{"formula": "Cu8Sb", "sg": "I4/mmm", "xc": "r2SCAN+SOC", "average volume per atom [Å^3/atom]": 12.7}
{"formula": "manganese (Mn)", "sg": "#223", "experiment": "Mn (I-43m): volume = 12.21 Å³/atom (298 K, diffraction)", "xc": "SevenNet-l3i5 (machine-learned potential)", "average volume per atom [Å^3/atom]": 11.1}
{"formula": "ordered Au2MgSi0.5Ge0.5S3Se", "sg": "#8", "xc": "PET-MAD-S 1.6 (machine-learned potential)", "average volume per atom [Å^3/atom]": 22.4}
{"formula": "ordered InP0.4Sb0.6", "sg": "#44", "xc": "PET-OMat-S (machine-learned potential)", "average volume per atom [Å^3/atom]": 32.2}
{"formula": "Al3CuInMg2Ge2", "sg": "#38", "xc": "HSE12s", "average volume per atom [Å^3/atom]": 18.2}
{"formula": "In6CP2", "sg": "#2", "xc": "DFT-r2SCAN", "average volume per atom [Å^3/atom]": 21.6}
{"formula": "calcium zirconate (CaZrO3)", "sg": "#161", "experiment": "CaZrO3 (Pm-3m): volume = 12.99 Å³/atom (diffraction)", "xc": "DFT-r2SCAN", "average volume per atom [Å^3/atom]": 13.3}
{"formula": "ZrSOI2", "sg": "P-1", "xc": "r2SCAN+D3(BJ)", "average volume per atom [Å^3/atom]": 28.4}
{"formula": "Ti2Sn", "sg": "Pnma", "experiment": "Ti2Sn (P63/mmc): volume = 17.81 Å³/atom (diffraction)", "xc": "PET-OMat-S (machine-learned potential)", "average volume per atom [Å^3/atom]": 18.5}
{"formula": "CuZn3O4", "sg": "#221", "xc": "vdW-DF-C09", "average volume per atom [Å^3/atom]": 9.5}
{"formula": "InAg6Sb", "sg": "#139", "xc": "DFT-r2SCAN", "average volume per atom [Å^3/atom]": 19.3}
{"formula": "ordered ScIn0.8Ga0.2", "sg": "#123", "xc": "SevenNet-0 (machine-learned potential)", "average volume per atom [Å^3/atom]": 22.0}